Calculated properties

## In$_2$Al$_4$As$_5$Sb (P3m1), (0001) in-plane biaxial strain of +1%
DFT-PBEsol results
calculated smallest direct gap: 0.349 eV

## C14H14Cl2CdN2O (P-1)
rVV10 results
calculated smallest direct gap: 1.904 eV

## Mg$_2$TiSiN$_4$ (Pmn2$_1$), (001) in-plane biaxial strain of +1%
DFT-HSE06 results
calculated smallest direct gap: 4.356 eV
strain energy E$_s$: 2.017 meV/atom
average in-plane stress (tensile positive): 2.914 GPa

## CaTiGe2O7 (C2), +1% biaxial strain in the (001) plane
DFT-HSE06 results
calculated smallest direct gap: 4.964 eV
strain energy E$_s$: 1.433 meV/atom
average in-plane stress (tensile positive): 1.972 GPa

## C$_7$H$_8$Cl$_2$O$_4$ (C2)
TASK results
calculated smallest direct gap: 4.438 eV

## Cu$_2$ZnSiS$_4$ (Pc), under uniaxial strain of -1.5% in the [100] direction, other dimensions fixed
revPBE0 results
calculated smallest direct gap: 3.955 eV
lab value: unstrained Cu2ZnSiS4 (wurtz-stannite, Pmn21): smallest direct gap = 3.48 eV (single crystal, E parallel to c, extrapolated to 0 K, piezoreflectance)

## Ba3Sc4O9 (R-3), -3% biaxial strain in the (0001) plane
rev-vdW-DF2 results
calculated smallest direct gap: 3.605 eV

## CdMg$_4$Se$_2$Te$_3$ (C2/m), under 1.5 GPa
HSEsol results
calculated smallest direct gap: 1.274 eV

## HfTiFe$_3$Sb$_2$ (R3m), lattice parameters set to HfTiFe$_3$As$_2$ values
DFT-HSE06 results
calculated smallest direct gap: 1.982 eV
median of the energy distribution of optical transitions: 4.252 eV

## C6H8O4 (P1), at 4 GPa
evGW0@PBEsol results
calculated smallest direct gap: 6.610 eV

## HfTi$_7$N$_8$O$_4$ (Imm2), lattice parameters set to HfZr$_7$N$_8$O$_4$ values
DFT-HSE06 results
calculated smallest direct gap: 1.946 eV

## CaZnOTe (P6$_3$mc), lattice parameters set to SrZnOTe values
DD-r2SCANH results
calculated smallest direct gap: 2.950 eV

## HAlS$_2$ (Pmn2$_1$)
HSE06+D3(BJ) results
calculated smallest direct gap: 2.712 eV
median of the energy distribution of optical transitions: 8.110 eV

## CaPbTl$_2$Se$_2$Cl$_2$ (R3m)
r2SCAN+rVV10 results
calculated smallest direct gap: 1.728 eV

## Li$_2$Ga$_2$Se$_3$Te (C2)
RS-DDH results
calculated smallest direct gap: 3.059 eV

## SrCaPb$_2$Se$_4$ (Imma)
DFT-HSE06 results
calculated smallest direct gap: 2.505 eV

## Zn$_3$V$_2$O$_8$ (R$\bar{3}$m), (0001) in-plane biaxial strain of -1%
DFT-r2SCAN results
calculated smallest direct gap: 3.094 eV
lab value: unstrained Zn3V2O8 (Cmce): band gap = 2.96 eV (powder, UV-vis absorption edge with integrating sphere)

## 1T-PtS$_2$
M06-SX results
calculated smallest direct gap: 1.857 eV

## C6H28N6S6Pb2 (P-1)
DFT-r2SCAN results
remark: doubtful: the cell isn't fully relaxed
calculated smallest direct gap: 2.094 eV

## MgZnNa$_4$Si$_2$Se$_8$ (Amm2)
LDA+U results
calculated smallest direct gap: 0.970 eV

## Ag$_2$InAsSe$_4$ (I$\bar{4}$), lattice parameters set to Ag$_2$InAsTe$_4$ values
MS2 results
calculated smallest direct gap: 1.268 eV

## La$_3$YLu$_2$O$_9$ (P3m1)
DFT-HSE06 results
calculated smallest direct gap: 5.551 eV

## C$_5$H$_7$N$_{11}$O$_6$ (P$\bar{1}$)
DD-PBE0 results
calculated smallest direct gap: 4.571 eV

## ordered Ga$_{0.5}$Al$_{0.5}$As (C2/m), lattice parameters set to GaAlP$_2$ values
B3LYP results
calculated smallest direct gap: 1.567 eV